Simulation summary

Within rVV10, a neutral Se-on-Sn antisite (site 3 of 3) in TaSn3S7Se in P3m1 (36-atom cell) is found to have a near-Fermi-level density of states (DOS, window half-width ≈ 0.4 eV) of 0.246 states/eV per atom.
A neutral vacancy on the Pu sublattice (4-fold site) in Pu<sub>3</sub>Al in P4mm (32-site supercell, μ_Al at the Al-rich limit) was studied in SOGGA (remark: doubtful: it includes the strain energy of another functional's geometry), where its defect formation energy equals 1.8 eV.
Within DFT (r2SCAN), a Mg-for-Ag substitution in Au<sub>2</sub>Ag in Fddd (1 out of 8) is found to have a substitutional energy of -1.3 eV.
A Sb-for-Al substitution in 211 MAX phase Ti<sub>2</sub>AlC (1 out of 8) was studied in DFT (r2SCAN), where its substitutional energy equals -0.5 eV.
Within r²SCAN+rVV10, Ru substituting for Y (17-fold site) in YSi3 in I4/mmm (1 in 8) is found to have a near-Fermi-level density of states (DOS, window half-width ≈ 0.4 eV) of 0.335 states/eV per atom.
A neutral vacancy on the Hf sublattice (next to 3 Se and 3 Te) in a sheet of Hf<sub>2</sub>TiSe<sub>4</sub>Te<sub>2</sub> (27-atom cell, chemical potentials of the pure elements) was studied in DFT (r2SCAN), where its defect formation energy equals 5.5 eV.
Within DFT-PBEsol, a neutral H interstitial in SrBPO5 in P3121 (24-atom cell) (remark: doubtful) is found to have a theoretical largest eigenvalue gap in the neighborhood of the Fermi level of 2.113 eV.
Within BEEF-vdW, a neutral vacancy on the La sublattice (8-fold site) in La<sub>2</sub>CoGe<sub>2</sub> in C2/m (30-atom cell, chemical potentials of the pure elements) (remark: doubtful: it includes the strain energy of another functional's geometry) is found to have a defect formation energy of 2.9 eV.
Within DFT (r2SCAN), NaCa<sub>3</sub>Ta<sub>4</sub>N<sub>8</sub> in R-3m is found to have a near-Fermi-level density of states (DOS, window half-width ≈ 0.4 eV) of 0.288 states/eV per atom and a mixing energy relative to CaTaN<sub>2</sub> and NaTaN<sub>2</sub> in the R-3m structure of -6.990 meV per atom.
Within HISS+SOC, KBrF<sub>6</sub>(11-20) in R-3m (7.7 Å slab) is found to have a theoretical E<sub>gap</sub> of 5.8 eV.
SnTiO<sub>3</sub> in P-1 was studied in DFT (r2SCAN), where its theoretical largest eigenvalue gap in the neighborhood of the Fermi level equals 2.334 eV and its theoretical energy gap between occupied and unoccupied states equals 2.334 eV. As measured, SnTiO3 (R-3) has a band gap of 1.82 eV (powder, diffuse reflectance).
Within DFT (r2SCAN), Nb<sub>3</sub>Co<sub>8</sub>Al in P3m1 is found to have a near-Fermi-level density of states (DOS, window half-width ≈ 0.4 eV) of 1.059 states/eV per atom, a spin polarization ratio near the Fermi energy of -29.81 % and a maximum spin magnetic moment on a single atom of 1.784 μ_B.
Within r²SCAN+SOC, the (100) surface of Pt4CuGa in C2/m (5.5 Å film) is found to have a near-Fermi-level density of states (DOS, window half-width ≈ 0.2 eV) of 0.880 states/eV per atom.
Within r²SCAN+D3(BJ), In<sub>2</sub>Al<sub>4</sub>Te<sub>5</sub>Se in Cm is found to have a m<sub>e</sub>* of 0.29 m_e.
Within PBEsol+DMFT, MnFe<sub>2</sub>PtNi<sub>2</sub>(110) in P4mm (3.7 Å slab) (remark: not the ground state) is found to have a long-time d-shell moment in the paramagnet (maximum over sites) of 3.974 μ_B and a largest unscreened (instantaneous) d-shell local moment of 4.058 μ_B.
Within hybrid DFT (HSE06), neutral antisite Ge on the Al sublattice in Hf<sub>4</sub>AlGe<sub>7</sub> in C2 (48-atom cell, chemical potentials of the pure elements) (remark: doubtful: it includes the strain energy of another functional's geometry) is found to have a defect formation energy of 0.3 eV.
HfVGe in P4/nmm was studied in DFT (r2SCAN), where its formation energy from the elements equals -0.7 eV/atom.
The (111) surface of Co in Fm-3m (10.0 Å film) was studied in PBEsol+SOC, where its magnetic moment equals 1.6 μB per atom.
Within HSE12, Mn substituting for Cr in TaCrGa in C2/m (1 in 12) is found to have a near-Fermi-level density of states (DOS, window half-width ≈ 0.4 eV) of 0.330 states/eV per atom.
Rb<sub>2</sub>KCu<sub>3</sub>P<sub>2</sub> in R-3m was studied in WC (remark: doubtful: it includes the strain energy of another functional's geometry), where its formation energy from the elements equals -0.3 eV/atom.
Within hybrid DFT (HSE06), Rh<sub>3</sub>Co<sub>7</sub>(110) in Amm2 (7.8 Å slab) is found to have a theoretical E<sub>gap</sub> of 0.0 eV.
Within DFT (r2SCAN), Fe<sub>2</sub>Hf<sub>3</sub>Si<sub>4</sub>(010) in C2/m (7.8 Å slab) is found to have a magnetic moment of 0.4 μB per atom.
Within DFT (r2SCAN), a Fe-for-Rh substitution in TiRh<sub>3</sub> in P6<sub>3</sub>/mmc (1 out of 18) is found to have a near-Fermi-level density of states (DOS, window half-width ≈ 0.4 eV) of 0.795 states/eV per atom, a spin polarization ratio near the Fermi energy of 0.73 %, a total spin magnetic moment of the cell of 3.547 μ_B and a maximum spin magnetic moment on a single atom of 3.253 μ_B.
A thin (10-10)-oriented layer of CrPdP (thickness ~11 Å, W replacing the outermost Cr atoms) was studied in rev-vdW-DF2, where its work function Φ equals 4.8 eV.
A Pb-for-Cu substitution in chalcopyrite CuGaTe<sub>2</sub> in I-42d ((001)-oriented, in-plane biaxial strain of +2%, 1 of 8 sites doped) was studied in vdW-DF-cx, where its theoretical energy gap between occupied and unoccupied states equals 0.000 eV.
NiZnAs(001) in P4/nmm (16.6 Å slab) was studied in DFT (r2SCAN), where its mean nearest-neighbour (NN) spacing equals 2.465 angstrom, its film thickness measured between the outermost atomic centers equals 14.25 angstrom and its shortest interatomic contact equals 2.440 angstrom.
Ag<sub>2</sub>In(010) in Pnma (8.4 Å slab) was studied in DFT (LDA), where its work function Φ equals 4.5 eV.
Within MS-B86bl, a neutral vacancy on the Al sublattice (next to 8 Ag and 4 Al) in Ag<sub>2</sub>Al<sub>5</sub> in I4/mmm (35-site supercell, μ_Ag at the Ag-rich limit) (remark: doubtful: it includes the strain energy of another functional's geometry) is found to have a defect formation energy of 0.1 eV.
Within r²SCAN+rVV10, Co substituting for Ni (site 3 of 3) in PtNi3O6 in R3 (1 in 12) is found to have a substitutional energy of -0.1 eV.
A Cs-for-Rb substitution in Rb<sub>2</sub>ZrBr<sub>6</sub> in I4/m (1 out of 8) was studied in evGW@r²SCAN, where its theoretical largest eigenvalue gap in the neighborhood of the Fermi level equals 5.828 eV and its theoretical energy gap between occupied and unoccupied states equals 5.828 eV.
Ag3SnSb in P21/m was studied in optB88-vdW (remark: doubtful: it includes the strain energy of another functional's geometry), where its formation energy from the elements equals 0.2 eV/atom.
Within r²SCAN+rVV10, the (100) surface of YInO3 in Pnma (8.7 Å film) is found to have a γ<sub>surf</sub> of 1.6 J/m².